ZrPdPtGe2 (space group I-4m2, #119) by PET-OMAD-S (machine-learned potential) => K0 156 GPa
Mg2SnGeO6 (space group C2/m), 1 + 1 superlattice by revM11 => median energy of optical transitions 18.39 eV
Fe2B (space group I4/mcm, #140) by r2SCAN => magnetization M 1.47 μ_B/atom [measured: net moment = 1.27 μB/atom (at a low temperature, by magnetometry, on a single crystal)]
Cd3Hg3S4Se2 (space group P1), 1 + 1 superlattice by PET-MAD-S 1.6 (machine-learned potential) => V/N 26.9 Å^3/atom
InCrFBrCl (space group Pmmm, #47), m/n superlattice, m = 3, n = 3 by PBEsol => V/N 21.2 Å^3/atom
Ti2Ta2GeSi (space group P4mm) by r2SCAN => V/N 15.9 Å^3/atom
CdNiSn2N4 (space group P2221, #17), m/n superlattice, m = 2, n = 2 by r2SCAN => spectral reflectance at 589 nm 23.92 %, refractive index n (λ = 589 nm) 2.646, k (589 nm) 0.786, refractive index n (λ = 193 nm) 2.120, k (193 nm) 1.089
AlAs (space group P42/mnm, #136) by sX-LDA => strong-absorption edge at α = 10 × 10⁴ cm⁻¹ 3.049 eV, spectral reflectance at 589 nm 27.45 %, refractive index n (λ = 589 nm) 3.201, k (589 nm) 0.005, refractive index n (λ = 193 nm) 1.608, k (193 nm) 2.728 [measured: AlAs (zincblende, F-43m): refractive index = 3.178 (298 K, at band-gap photon energy)]
Ti2Si (space group P4/nmm, #129) by HSE06 => density of states within about 0.4 eV of the Fermi energy 0.669 states/eV per atom, GH 39.64 GPa, Hill-averaged Young's modulus 108.8 GPa, C11 152.7 GPa, C12 143.8 GPa, C13 100.9 GPa
ZrRu2Si2 (space group I4/mmm, #139) by r2SCAN => lattice constant a 4.078 angstrom, lattice parameter c 9.330 angstrom, mass per unit volume 7.481 g/cm3, ⟨dNN⟩ 2.492 angstrom, average bond length from Si to its 5 closest atoms 2.346 angstrom
SrNiCuAu (space group Pc, #7), m/n superlattice, m = 2, n = 2 by r2SCAN => mass per unit volume 8.074 g/cm3, ⟨dNN⟩ 2.556 angstrom, lattice constant a 5.757 angstrom, b-axis lattice constant 8.609 angstrom, lattice parameter c 7.513 angstrom, conventional unit-cell parameter β 116.0 deg
CoSe, sheet, two layers, turned 180°, Se over Co by optB86b-vdW => density of states within about 0.2 eV of the Fermi energy 0.904 states/eV per atom
VZnAlGa (space group I-4m2, #119), m/n superlattice, m = 1, n = 1 by PBEsol+DMFT => calculated band gap 0.00 eV
Nb3V3Ru2 (space group C2/m), 2 + 2 superlattice by r2SCAN => enthalpy of formation -0.24 eV/atom
Pd2AlSn (space group Pmc21, #26), m/n superlattice, m = 1, n = 1 by PBEsol => V/N 17.2 Å^3/atom
1T-PtSe2 (space group P-3m1, #164) by BEEF-vdW (remark: doubtful: it relaxed to a cell whose proportions differ from the given one's by over 8%) => C44 6.45 GPa, Poisson's ratio (Hill) 0.217
Ti2Nb2MoCo3 (space group P4/mmm, #123), m/n superlattice, m = 4, n = 4 by PBEsol => mass per unit volume 8.241 g/cm3, ⟨dNN⟩ 2.613 angstrom, lattice constant a 3.067 angstrom, lattice parameter c 23.75 angstrom, average bond length from Ti to its 14 closest atoms 2.780 angstrom, average bond length from Nb to its 14 closest atoms 2.825 angstrom
reidite (ZrSiO4) (space group I41/a, #88) by r2SCAN => lattice constant a 4.742 angstrom, lattice parameter c 10.53 angstrom, mass per unit volume 5.143 g/cm3, ⟨dNN⟩ 1.734 angstrom, average bond length from Zr to its 8 closest atoms 2.211 angstrom [measured: a = 4.73, c = 10.48 Å (scheelite-type, high-pressure phase), density = 5.19 g/cm³ (scheelite type)]
CaYSeS (space group P4mm), 2 + 2 superlattice by MACE-MPA-0 (machine-learned potential) => K0 67 GPa
ZrTaNbN (space group P21/m, #11), m/n superlattice, m = 2, n = 2 by r2SCAN => calculated band gap 0.00 eV
BaSrRuNbO6 (space group F-43m, #216), m/n superlattice, m = 1, n = 1 by r2SCAN => enthalpy of formation -2.73 eV/atom
Mg3ZnS2Te2 (space group Pmm2, #25) by r2SCAN (remark: doubtful) => orientationally averaged effective hole mass (harmonic average) 0.641 m_0
Co2Zn2SnGe (space group Amm2, #38), m/n superlattice, m = 1, n = 1 by MACE-MPA-0 (machine-learned potential) => K0 111 GPa
ordered W0.5Mo0.5Ru (space group P4/mmm, #123) by LDA (remark: doubtful: it includes the strain energy of another functional's geometry) => enthalpy of formation 0.07 eV/atom
CrTi2HfC2N2 (space group Cm), 4 + 4 superlattice by MACE-MPA-0 (machine-learned potential) => enthalpy of formation -1.06 eV/atom
Mo2W2Ir2PtAg (space group Pm, #6), m/n superlattice, m = 2, n = 2 by PBEsol => V/N 14.9 Å^3/atom
CoCu2Ni2 (space group I4mm, #107) by MACE-MPA-0 (machine-learned potential) => V/N 11.4 Å^3/atom
Y2SeSF2 (space group P2/c, #13), m/n superlattice, m = 2, n = 2 by r2SCAN => V/N 20.3 Å^3/atom
Sr2CaMgCd2Sb2As2 (space group Cm, #8) by HSE06 => average bond length from Sr to its 11 closest atoms 3.580 angstrom
Ag3Sn (space group I4/mmm, #139) by r2SCAN => enthalpy of formation 0.04 eV/atom [measured: Ag3Sn (Pmmn): formation enthalpy = -18.76 kJ/mol, or -0.04862 eV/atom (298.15 K, solid-state EMF at 327-427 K)]
InNbO4 (space group P21212, #18) by WC (remark: doubtful: it includes the strain energy of another functional's geometry) => enthalpy of formation -2.25 eV/atom
HfSiO4 (space group I41/amd) by PBEsol (remark: doubtful) => conduction-band effective mass 4.37 m_0